monoclinic Cu₂HgGeSeTe₃ (Cm, no. 8) by DFT-r2SCAN → volume 27 Å3/atom
trigonal BaPb₂Te₃ (P3̄m1, no. 164), under biaxial strain of +1% in the (0001) plane by DFT-HSE06 → volume 38 Å3/atom
orthorhombic NbRuCoAl (Pmmm, no. 47) by PBEsol+SOC → average DOS within approximately ±0.2 eV of the Fermi level 0.701 states/eV per atom, max. atomic spin moment m_s 0.612 μB, magnitude of the largest atomic orbital magnetic moment 0.021 μB
L10 FePt by RPA@PBEsol (remark: doubtful: it includes the strain energy of another functional's geometry) → E_f -0.3 eV/atom; vs lab value: formation enthalpy = -45.9 kJ/mol, or -0.238 eV per atom (give or take 0.02)